DFT results

[SevenNet-l3i5 (machine-learned potential)] ordered Sc0.8Al0.2N in R-3m, rhombohedral: volume = 11 Å³ per atom
[DFT-PBE] Ba4KSb3O in I4/mcm, tetragonal: volume = 37 Å³ per atom
[CHGNet 0.3.0 (machine-learned potential)] ZrAl2SrO6 in Imm2, orthorhombic: volume = 11 Å³ per atom
[MACE-MPA-0 (machine-learned potential)] VGe3 in Pm-3n, cubic, +0.8% uniaxial strain along [111]: volume = 16 Å³ per atom
[PBEsol+D3(BJ)] sodium sulfide in P6_3/mmc, hexagonal, at 8 GPa: volume = 16 Å³ per atom [lab value: Na2S (Fm-3m) at ambient pressure: volume 23.39 Å³/atom (diffraction)]
[DFT-r2SCAN] SnSi2Ge3 in P3m1, +1% uniaxial strain along [0001]: volume = 24 Å³ per atom
[SevenNet-l3i5 (machine-learned potential)] CoNi3Si4 in Pmc21, +2.4% biaxial strain in the (001) plane: volume = 12 Å³ per atom
[SevenNet-0 (machine-learned potential)] Bi4AsO4Br in C2/m, monoclinic, -1% uniaxial strain along [100]: volume = 20 Å³ per atom
[CHGNet 0.3.0 (machine-learned potential)] zinc pyroarsenate in C2/m, monoclinic, +2% uniaxial strain along [010]: volume = 12 Å³ per atom [lab value: unstrained Zn2As2O7 (C2/c): volume 12.13 Å³/atom (240 K, diffraction)]
[DFT-PBEsol] Ni3Li2SbO8 in R-3m, rhombohedral: volume = 10 Å³ per atom
[MACE-MPA-0 (machine-learned potential)] L12 Zn3Ti: volume = 15 Å³ per atom [lab value: volume 15.20 Å³/atom (diffraction)]
[PBE+D3(BJ)] ordered In0.75Ga0.25Te0.5Se0.5 in P3m1, trigonal, -1.6% biaxial strain in the (0001) plane: volume = 30 Å³ per atom
[PET-MAD-S 1.6 (machine-learned potential)] GaAlSb2 in Cm: volume = 24 Å³ per atom
[rev-vdW-DF2] Ge2InGaS5 in P3m1, trigonal: volume = 20 Å³ per atom
[SevenNet-l3i5 (machine-learned potential)] Pt6FeMn in P4/mmm, tetragonal: volume = 15 Å³ per atom
[DFT (LDA)] Ge2Sb2SeTe4 in Cm, monoclinic: volume = 29 Å³ per atom
[PET-OMat-S (machine-learned potential)] SnPbSTe in R3m, rhombohedral, +2.4% biaxial strain in the (11-20) plane: volume = 31 Å³ per atom
[PET-OMat-S (machine-learned potential)] ZrTi2 in I4/mmm: volume = 19 Å³ per atom
[PET-OMat-S (machine-learned potential)] CaSc2Si2O8 in P-3c1, -0.8% biaxial strain in the (0001) plane: volume = 15 Å³ per atom
[PET-MAD-S 1.6 (machine-learned potential)] ordered PbSe0.25Te0.75 in R-3m, rhombohedral, +1.5% uniaxial strain along [11-20]: volume = 34 Å³ per atom
[DFT-PBE] ordered Ga0.75Al0.25N in Pm, monoclinic: volume = 11 Å³ per atom
[PBE+D3(BJ)] ordered ZnSnSe1.5Te1.5 in Cm, monoclinic: volume = 28 Å³ per atom
[rigid-ion Morse (force field)] ordered Mg0.75Zn0.25O in I4/mmm, tetragonal: volume = 9 Å³ per atom
[DFT-PBE] PdCo2RuGe2 in P-6m2, at 20 GPa: volume = 12 Å³ per atom
[PBE+SOC] selenium in P3_121, trigonal (remark: doubtful: it relaxed to a cell whose proportions differ from the given one's by over 8%): volume = 30 Å³ per atom [lab value: volume 27.26 Å³/atom (diffraction)]
[DFT-PBE] FeSi-type ruthenium monosilicide, -1.5% uniaxial strain along [111]: volume = 13 Å³ per atom
[PBE+D3(BJ)] WSSe in P-6m2, hexagonal: volume = 19 Å³ per atom
[DFT-r2SCAN] SrPbGe2O6 in P4/mmm, tetragonal: volume = 11 Å³ per atom
[SevenNet-0 (machine-learned potential)] Hf2Ti3C2N3 in Cm, monoclinic, -3% biaxial strain in the (010) plane: volume = 10 Å³ per atom
[PBE+D3(BJ)] ReVS4 in P-3m1, trigonal: volume = 16 Å³ per atom
[DFT-PBE] AlIn6BN2P6 in Imm2, orthorhombic, +0.75% uniaxial strain along [010]: volume = 21 Å³ per atom
[DFT (LDA)] eta2-CuAl in C2/m, monoclinic: volume = 13 Å³ per atom [lab value: volume 14.03 Å³/atom (diffraction)]